Simulation summary

| Compound | Symmetry | System | Method | Remark | Result | experiment |
|---|---|---|---|---|---|---|
| MoP | P6̄m2, no. 187 | -3% biaxial strain parallel to (0001), zero out-of-plane strain | revPBE | - | density of states within about 0.2 eV of the Fermi level 0.355 states/eV per atom; mean Fermi velocity 6.669 10⁵ m/s; energy relative to the unstrained cell 39.02 meV/atom; mean in-plane stress, positive in tension -15.25 GPa | - |
| FePSe₃ | R3̄, no. 148 | under 6 GPa | PBE+D3(BJ) | doubtful | volume 16.8 Å³ per atom | FePSe3 (R3) at ambient pressure: volume = 22.43 Å³/atom (diffraction) |
| In₃GaSe₃S | - | two-dimensional structure | DFT (PBE) | - | lattice constant a 3.962 Å; lattice constant b 6.873 Å; mean distance to the nearest neighbour 2.563 Å; height between the outermost atoms 5.302 Å; shortest distance from Ga to its first shell of neighbours 2.501 Å; longest distance from Ga to its first shell of neighbours 2.668 Å | - |
| LaScAl₂O₆ | I4̄2m, no. 121 | - | DFT (PBEsol) | - | lowest optical phonon at the zone centre (negative if imaginary) -208.5 cm⁻¹ | - |
| cubic BaTiO3 | Pm-3m | - | PET-OMat-S (machine-learned potential) | - | volume 13.1 Å³ per atom | volume = 12.86 Å³/atom (diffraction) |
| FePtPdNi | Pmmm | -1% uniaxial strain along [010] | DFT (PBEsol) | - | magnetic moment 1.16 μB per atom | - |
| ordered Hf₀.₇₅Ti₀.₂₅N | Pm3̄m, no. 221 | - | DFT (r2SCAN) | - | density of states within about 0.2 eV of the Fermi level 0.363 states/eV per atom | - |
| ordered Sn₀.₂Si₀.₈C | P3m1, no. 156 | under uniaxial strain of +4.5% in the [112̄0] direction | PET-OMAD-S+D3(BJ) (machine-learned potential) | - | energy relative to the unstrained cell 23.82 meV/atom; uniaxial stress, positive in tension 14.75 GPa | - |
| Mo2C | Pbcn | -1% biaxial strain in the (001) plane | DFT-LDA | - | lattice constant a 4.642 Å; lattice constant b 5.908 Å; lattice constant c 5.191 Å; density 9.514 g/cm³; mean distance to the nearest neighbour 2.069 Å; shortest distance from C to its first shell of neighbours 2.069 Å | Mo2C (Pbcn): a = 4.737, b = 6.032, c = 5.202 Å (powder XRD, on the paper's own axes); unstrained Mo2C (α, Pbcn): density = 8.9 g/cm³ |
| YPb2PS6 | Fm-3m | on the lattice of ScPb2PS6 | DFT (PBEsol) | - | mean distance to the nearest neighbour 2.427 Å; mean distance from the Y site to its 6 nearest neighbours 2.517 Å | - |
| In2Ge2O7 | Fd-3m | - | revPBE | - | electron effective mass 0.20 electron masses | - |
| tetragonal perovskite SrRuO₃ | I4/mcm, no. 140 | -2.4% biaxial strain parallel to (001), zero out-of-plane strain | DFT (PBE) | - | density of states within about 0.2 eV of the Fermi level 0.460 states/eV per atom; spin polarisation near the Fermi level -22.45 %; largest spin moment on one atom 1.216 μB; energy relative to the unstrained cell 19.05 meV/atom; mean in-plane stress, positive in tension -10.21 GPa | unstrained SrRuO3 (perovskite, Pnma): ordered moment = 1.4 μB (for Ru, neutron diffraction) |